Computed values

Within r2SCAN, Al4Th in Imma is found to have an atomic volume of 20 Å3/atom.

Within r2SCAN, the Zr3Si4Te2 (001) surface in I4/mmm is found to have an E_surf of 0.1 J/m².

threefold vacancy beside Sc in HfO2 at Δμ(O) = −2 eV was studied in VASP (PBEsol, Makov-Payne), where its thermodynamic trap depth for the first electron equals 1.11 eV, its lattice relaxation energy for the first electron equals 1.04 eV and its Eb equals 0.920 eV.

Within r2SCAN, ThRb2F6 in Immm is found to have a mass density of 4.91 g/cm3, an energy relative to competing phases of 20 meV/atom and a cohesive energy Ec of 5.27 eV/atom.

Within a learned potential, on slabs that it relaxed and DFT didn't, Li2SiS3 in Cmc21 is found to have a weighted surface energy ⟨γ⟩ from the Wulff construction (slabs optimised with an ML potential, not with DFT) of 0.50 J/m², an area fraction of the dominant facet family in the Wulff shape (MLIP-relaxed slabs, no DFT relaxation) of 38 %, a flatness of the equilibrium crystal shape from slabs relaxed with a machine-learning potential rather than DFT of 1.27, an elongation of the equilibrium crystal shape from slabs relaxed with a machine-learned potential rather than DFT of 1.26 and an equilibrium morphology sphericity (slabs optimised by ML potential, not by DFT) of 0.87.

Within counterpoise-corrected MP2/CBS with CCSD(T) correction for pairs, the system with formula (HF)2(HCl)2(H2S) is found to have a relative many-body contribution to the interaction energy of 32.7 % and a binding energy of the most weakly bound molecule of 18.4 kJ mol⁻¹.

When Ga2Th (I41/amd) is measured, the formation enthalpy is -165.3 kJ/mol (298.15 K, high-temperature gallium solution calorimetry). Within PBE, Ga2Th in P4/nmm is found to have a ΔEf of -0.4 eV/atom.

GeF(OEt)3, 200 °C was studied in B3LYP-D3(BJ) saddle energies with OrbMol vibrations in transition-state theory, where its decimal logarithm of the selectivity in favour of oxide equals 1.30.

RbBaH3 in R-3 was studied in r2SCAN+rVV10, where its total magnetic moment per atom equals 0.0 μB/atom.

Within r2SCAN, AlLi3Se3 in P3m1 is found to have an atomic volume of 21 Å3/atom.

Within r2SCAN, K2MgCl4 in I4/mmm is found to have a total magnetic moment per atom of 0.0 μB/atom.

Within r2SCAN, against HSE06's band edges, interstitial H in PbCu2O2 in C2/c is found to have an interstitial hydrogen acceptor energy EA − EV of 1.57 eV.